First-principles data

Calculations on BaN8Si6 [Imm2] with PBEsol yield a density of 3.860 g/cm³, a mean distance to the nearest neighbour of 1.788 Å, a lattice constant a of 7.936 Å, a lattice constant b of 9.364 Å, a lattice constant c of 4.838 Å and a mean distance from the Ba site to its 2 nearest neighbours of 2.764 Å. In experiments on BaN8Si6 (Imm2), a = 7.932, b = 9.344, c = 4.836 Å (powder X-ray diffraction, on the paper's own axes).
Calculations on Na2F [P-3m1] with PBE yield a density of 1.782 g/cm³, a mean distance to the nearest neighbour of 2.402 Å, a lattice constant a of 3.430 Å, a lattice constant c of 5.941 Å and a mean distance from the Na site to its 3 nearest neighbours of 2.402 Å.
Calculations on Ca3SSi [Pm-3m] with PBE yield a density of 2.085 g/cm³, a mean distance to the nearest neighbour of 2.836 Å, a lattice constant a of 5.237 Å and a mean distance from the Si site to its 12 nearest neighbours of 3.703 Å.
With r2SCAN, we obtain for MoSi6TiV [P2] a density of 5.049 g/cm³, a mean distance to the nearest neighbour of 2.499 Å, a lattice constant a of 4.624 Å, a lattice constant b of 6.414 Å, a lattice constant c of 4.641 Å and a β of the conventional cell of 119.8 °.